| Crystal | Space group | System | Theory | Cell volume per atom [Å3/atom] | lab value |
|---|---|---|---|---|---|
| Ti2CuGe | P4/mmm | -1% biaxial strain in the (001) plane | HSEsol | 14.2 | - |
| chalcopyrite AgGaTe2 | - | - | LDA | 29.0 | volume = 29.51 Å³/atom (diffraction) |
| trigonal BaSi2 | P-3m1 | - | PET-OMAD-S (machine-learned potential) | 24.6 | volume = 25.20 Å³/atom (diffraction) |
| Gd2MnNi2 | Immm | - | r²SCAN | 19.1 | - |
| MnP-type PtGe | - | - | PBEsol | 16.2 | volume = 16.14 Å³/atom (diffraction) |
| Zn3Cd2In2S8 | F222 | - | PET-OMat-S+D3(BJ) (machine-learned potential) | 22.8 | - |
| TaRh2Zn | P4/mmm | - | vdW-DF2 | 16.2 | - |
| Sc2HfZrTi4Sb4 | Amm2 | - | MS0 | 20.5 | - |
| α-quartz GeO2 | - | -1.5% biaxial strain in the (0001) plane | LDA | 12.2 | unstrained GeO2 (P3121): volume = 13.54 Å³/atom (298 K, diffraction) |
| AsSI | C2/m | - | r2SCAN+D3(BJ) | 27.8 | - |
| Zr2TaN3 | C2/m | - | r2SCAN+rVV10 | 11.5 | - |
| IrNi7 | Fm-3m | - | AM05 | 10.9 | - |
| HfCo2ZnGe2 | P-3m1 | - | MACE-MPA-0 (machine-learned potential) | 14.4 | - |
| In4BAs5 | Imm2 | - | HSE06 | 25.0 | - |
| AuIn2Ga | R3m | - | AM05 | 22.9 | - |
| MoWSe4 | P-6m2 | - | LDA | 19.6 | - |
| Sc2O2S | P-3m1 | +3% biaxial strain in the (0001) plane | r²SCAN | 14.1 | unstrained Sc2O2S (P63/mmc): volume = 13.43 Å³/atom (diffraction) |
| Nb10CoRh | C2/m | +3% biaxial strain in the (100) plane | r²SCAN | 17.4 | - |
| Nb2TaTiSi2 | Immm | - | HSE06 | 16.0 | - |
| K5H4F | R-3m | - | r2SCAN+D3(BJ) | 21.0 | - |
| Mg2ZnO3 | Immm | - | LDA | 9.2 | - |
| InGaZnO4 | R3m | -1.5% uniaxial strain along [11-20] | HSE06 | 11.6 | - |
| Fe7Al2 | P-3m1 | at 9 GPa | MEAM (force field) | 11.4 | - |
| SnSTe | P-3m1 | - | r2SCAN+rVV10+SOC | 27.6 | - |